With GW (G0W0 from PBE), we obtain for InSbSe2Te (R3m) (+2% biaxial strain in the (0001) plane, other dimensions held) a calculated smallest direct gap of 0.631 eV. With HSE06@PBE, we obtain for a two-dimensional structure of SSe5W3 (+1% biaxial strain in its plane) a calculated smallest direct gap of 2.127 eV. Calculations on trigonal Al2N3Sc (P3m1, trigonal) (+3% uniaxial strain along [1-100]) with HSE03 yield a calculated band gap of 4.1 eV. Calculations on CdZnSn4O10 (Amm2) (+1% biaxial strain in the (010) plane) with PBEsol yield an energy relative to the unstrained cell of 1.713 meV/atom and a mean in-plane stress, positive in tension of 2.302 GPa. With PBE, we obtain for rhombohedral AsCVW (R3m, rhombohedral) a calculated band gap of 0.0 eV. With PET-MAD-S 1.6 (machine-learned potential), we obtain for trigonal AlGa3In2N6 (P3m1, trigonal) (-1.6% biaxial strain in the (11-20) plane) a volume of 12 Å³/atom. Experiment gives AlN (P63mc) a shear modulus of 130 GPa (polycrystal, ultrasonic), a Young's modulus of 350 GPa (typical value), a Poisson's ratio of 0.25 (ceramic, 298 K), a longitudinal speed of sound of 10.4 km/s and a transverse speed of sound of 6.4 km/s (from the single-crystal elastic constants). Calculations on cubic aluminum nitride (Fm-3m, cubic) with MACE-MPA-0 (machine-learned potential) yield a shear modulus (Hill average) of 222.4 GPa, a Young's modulus (Hill average) of 514.0 GPa, an energy relative to the zinc blende structure of 162.7 meV/atom, a Poisson's ratio (Hill average) of 0.156, a longitudinal speed of sound in a polycrystal of 11.52 km/s and a transverse speed of sound in a polycrystal of 7.357 km/s. Experiment gives SSeSn (alloy, P-3m1) a band gap of 1.59 eV (nanostructure, diffuse reflectance). Calculations on hexagonal SSeSn (P6_3mc, hexagonal) (on the lattice of WSSe) with HSEsol yield a calculated band gap of 0.0 eV. With MACE-MPA-0 (machine-learned potential), we obtain for rhombohedral ordered AlAs0.5Sb0.5 (R3m, rhombohedral) (-3% uniaxial strain along [0001]) a volume of 26 Å³/atom. Experimentally, WN (P-6m2) has a volume of 10.23 Å³/atom (diffraction). Calculations on hexagonal tungsten mononitride (P6_3mc, hexagonal) with LDA yield a volume of 11 Å³/atom. Calculations on MoPt2Si3 (Pmc21) with WC yield a density of states within about 0.4 eV of the Fermi level of 0.211 states/eV per atom. With LDA, we obtain for a two-dimensional structure of indium monoselenide (-0.75% biaxial strain in its plane) a mean electron effective mass of 0.17 m_e. Calculations on orthorhombic C2Li4N3P (Amm2, orthorhombic) (+2.4% uniaxial strain along [001]) with HSE06@PBE yield a calculated smallest direct gap of 3.083 eV. As measured, unstrained Cu2S4TaTl (Ama2) has a volume of 23.07 Å³/atom (diffraction). Calculations on orthorhombic Cu2S4TaTl (Ama2, orthorhombic) (+2.4% biaxial strain in the (001) plane) with CHGNet 0.3.0 (machine-learned potential) yield a volume of 26 Å³/atom. Calculations on orthorhombic Al6CuNi5 (Cmmm, orthorhombic) (+3.6% shear strain between [001] and [100]) with PBEsol yield a mean distance to the nearest neighbour of 2.444 Å, a shortest distance from Cu to its first shell of neighbours of 2.464 Å and a longest distance from Cu to its first shell of neighbours of 2.547 Å. With PBE+D3(BJ), we obtain for hexagonal BiSe4V (P-6m2, hexagonal) a net magnetic moment of 0.2 μB/atom.